Simulation summary

When a (110)-oriented cubic AlZnY2 surface (No. 225) (12.6 Å film) is calculated with GGA-PBEsol, the calculated band gap is 0.00 eV.

When a (10-10)-oriented hexagonal NiCoGe surface (No. 189) (5.7 Å film) is calculated with GGA-PBEsol, the calculated band gap is 0.00 eV.

We ran HSE on InGa2AlP4 (P3m1) and found that its calculated band gap is 1.85 eV.

We ran vdW-DF-cx on a (010)-oriented orthorhombic LaBaNO surface (No. 29) (8.6 Å film) (remark: doubtful) and found that its calculated band gap is 1.08 eV.

When a (100)-oriented monoclinic ordered InP0.6Sb0.4 surface (No. 5) (4.8 Å film) is calculated with HISS+SOC, the calculated band gap is 0.00 eV.

We ran DFT-LDA on a thin (10-11)-oriented layer of Ag2Pt (about 11 Å thick ({511} on the underlying cubic axes)) and found that its calculated band gap is 0.00 eV.

When a (100)-oriented tetragonal AgLaOSe surface (No. 129) (8.2 Å film) is calculated with HSE, the calculated band gap is 1.81 eV.

When a thin (110)-oriented layer of Zn4ScLa5 (about 8 Å thick, with Cd for the outermost Zn) is calculated with r²SCAN, the calculated band gap is 0.00 eV.

When monoclinic HgPb4Se5 (No. 12) is calculated with GGA-PBEsol (remark: doubtful: the gap is so narrow that the bands may be crossed or inverted), the calculated band gap is 0.06 eV.

We ran HSE on monoclinic Ag5F6 (No. 12) and found that its calculated band gap is 0.00 eV.

When a (010)-oriented monoclinic GaPd2Sr2 surface (No. 15) (11.9 Å film) is calculated with HSE, the calculated band gap is 0.00 eV.

When a two-dimensional (2D) nanosheet of monoclinic WMgO4 (No. 15) (1 layer) is calculated with HSE06+D3, the calculated band gap is 5.78 eV. When WMgO4 (P2/c) is measured, the optical gap is 4.17 eV (at an unstated temperature, by ultraviolet–visible spectroscopy, on a sample made by solid-state reaction).